Simulation summary

* RbScO2 (Pna21): r²SCAN average volume per atom 19.4 Å³ per atom; vs measured: RbScO2 (P63/mmc): volume 14.63 Å³/atom (diffraction)
* Na2HgSiS4 (I-4): r²SCAN average volume per atom 24.3 Å³ per atom
* Co3Be2Al (P-3m1), (01-11) surface, treated as non-magnetic: r²SCAN surface formation energy 2.85 J m-2
* Sr2LuNbO6 (P2_1/c), (010) surface: r²SCAN surface formation energy 1.28 J m-2
* ThTaMoO6 (Pna2_1): r2SCAN+U+rVV10 G-modulus 76 GPa, Young's modulus (Y) 202 GPa
* FeNi3 (Cmmm): r²SCAN heat of formation -0.06 eV/atom
* KNbN2 (P3_121): r²SCAN density 3.66 g/cm^3, energy above the convex hull of competing phases 105 meV atom⁻¹, E_coh per atom 5.12 eV/atom
* Zn3Au2O6 (Cccm): r²SCAN bulk modulus B 103 GPa